CsScW2O8 (P-3m1, no. 164) by hybrid DFT (HSE06) => computed E_g 5.79 eV
YAgS2 (I4_1md, no. 109) by DFT (r2SCAN) => computed Kane parameter E_p for the transition across the lowest direct bandgap 2.97 eV
LiGaF3 (P-1) by TASK => excess of the minimum direct energy gap over E_g (DFT, TASK functional) 0.08 eV
KCu2Se2 (I4/mmm, no. 139) by DFT (PBEsol) => 300 K nanowire resistivity for a square cross section 8 nm on a side 50.8 μΩ·cm
BaNi2P4 (Immm) by r2SCAN, from the optical spectrum => plasma frequency ω_p of the free electrons 3.52 eV
K4HgAs2 (R-3m) by DFT (r2SCAN) => volume per atom 38.1 Å³/atom; vs experiment: volume 37.93 Å³/atom (diffraction)
SrPt (Cmcm) by DFT (r2SCAN) => spectral width of the hyperbolic region 0.00 eV, C* 6, L* 70, CIELAB red–green component 3, b* -5, lowest of the three principal plasma energies 1.11 eV
Ni3N (R-3c) by DFT (r2SCAN) => theoretical density 8.16 g/cm^3, decomposition energy ΔE_d (compound minus competing phases) 43 meV/atom, cohesive energy 4.65 eV atom⁻¹, DOS(E_F) 0.44 per eV per atom; vs experiment: Ni3N (hexagonal, P6322): density 7.66 g/cm³
Li5BiO5 (C2/m, no. 12) by hybrid DFT (HSE06) => computed E_g 3.04 eV
Li2IrN (Immm) by anisotropic Eliashberg theory in PBEsol => T_c obtained by solving the anisotropic Eliashberg equations 1.7 K
Ta5SnH4 (P-4m2, no. 115) by DFT (r2SCAN) => theoretical density 14.22 g/cm^3, decomposition energy ΔE_d (compound minus competing phases) 130 meV/atom, cohesive energy 5.30 eV atom⁻¹, DOS(E_F) 0.38 per eV per atom
Li4Ni3Ti2O9 (C2/m) by r2SCAN+U => volume per atom 8.8 Å³/atom
Ca3MgGe3Si2O14 (P321, no. 150) by a learned potential, harmonic, on a structure that the potential relaxed and DFT didn't => lowest zone-center optical phonon frequency (MLIP, imaginary shown as negative) 78 1/cm, highest zone-centre mode wavenumber from an ML force field neglecting LO/TO splitting 1035 1/cm, lowest cell-doubling zone-boundary phonon frequency (MLIP, imaginary modes shown as negative) 52 1/cm, most negative phonon frequency (MLIP, 0 if no imaginary modes) 0 1/cm, maximum phonon frequency (machine-learning potential) 1093 1/cm, first moment of the normalised phonon DOS from a machine-learned potential 436 1/cm
thiospinel CuTi2S4 (Fd-3m, no. 227) by DFT (r2SCAN) => magnetic moment per atom 0.10 μB/atom
Li2Mg2HfSe5 (C2/m, no. 12) by DFT (r2SCAN) => magnetic moment per atom 0.00 μB/atom
LaBiS (P4/nmm) by DFT (r2SCAN) => computed E_g 0.00 eV
Li3Ge (Fm-3m, no. 225) by DFT (PBEsol) => ω_log 18.0 meV, clean-limit London penetration depth 40 nm, intrinsic coherence length ξ_0 1073 nm, twice the first moment of the Eliashberg function α²F(ω) 336 meV²
K2PbH2S3 (P1, no. 1) by r2SCAN+rVV10 => volume per atom 23.5 Å³/atom
Cs2Nb3ReO12 (R3m) by DFT (r2SCAN) => magnetic moment per atom 0.00 μB/atom
FeRh2Zn (Fm-3m, no. 225) by DFT (r2SCAN) => volume per atom 13.2 Å³/atom
NaCuHfSeS2 (Cmcm, no. 63) by DFT (r2SCAN) => theoretical density 5.53 g/cm^3, decomposition energy ΔE_d (compound minus competing phases) 16 meV/atom, cohesive energy 4.63 eV atom⁻¹
Yb2TlPb2 (Cmmm, no. 65) by PBEsol, Reuss's bound at 300 K => Reuss-averaged bulk modulus at 300 K (PBEsol) 40.6 GPa
CaI2 (Fd-3m, no. 227), temperature: 300 by Boltzmann equation in PET-MAD, on a structure that the potential relaxed and DFT didn't => average phonon thermal conductivity at 300 K from Boltzmann transport with an ML potential 1.22 W m⁻¹ K⁻¹, largest eigenvalue of the κ_l tensor at 300 K (MLIP + BTE) 1.22 W m⁻¹ K⁻¹, lattice contribution to the thermal conductivity at 300 K, minimized over direction (Boltzmann equation, ML interatomic potential) 1.22 W m⁻¹ K⁻¹, κ_L,max/κ_L,min at 300 K (MLIP, BTE) 1.00, MLIP-BTE average κ_lat at 300 K with no isotope scattering 1.22 W m⁻¹ K⁻¹, mean relative phonon linewidth at 300 K (BTE, machine-learning potential) 2.0 %
Li2ZrF6 (P-31m) by r2SCAN, of the electrons alone => refractive index 1.506, optical birefringence 0.009
CsNaPdSb2 (Cmcm, no. 63) by r2SCAN+rVV10 => formation energy from the elements -0.56 eV atom⁻¹
NbOI2 (C2, no. 5) by r2SCAN+rVV10 => highest hole effective mass in any crystal direction 30.05 mₑ, m*_DOS,h 4.99 mₑ, vertical energy spacing from the valence band edge to the next band below 0.22 eV, smallest energy separation to the next band among states near the valence band maximum 0.09 eV
TiAuAl (P63/mmc) by r2SCAN+rVV10 => formation energy from the elements -0.55 eV atom⁻¹
HfTiO4 (P2/c, no. 13) by DFT (r2SCAN) => shear modulus G 67 GPa, Young modulus 178 GPa
LiSbO2 (C2/c) by DFT (r2SCAN) => ε_∞ 3.94
NbReIrGa (F-43m, no. 216) by DFT (r2SCAN) => magnetic moment per atom 0.00 μB/atom
KAu3S2 (P-3m1, no. 164) by r2SCAN with spin-orbit coupling => valence-band-edge spin splitting calculated with r²SCAN 0.000 meV, α_R (VBM, r2SCAN) 0.00 eV Å, CBM spin splitting (r2SCAN) 0.000 meV, Rashba parameter at the conduction band minimum (r2SCAN) 0.00 eV Å, valley splitting at the valence band maximum (r2SCAN) 0.000 meV
CoP2 (P21/c) by DFT (r2SCAN) => volume per atom 12.9 Å³/atom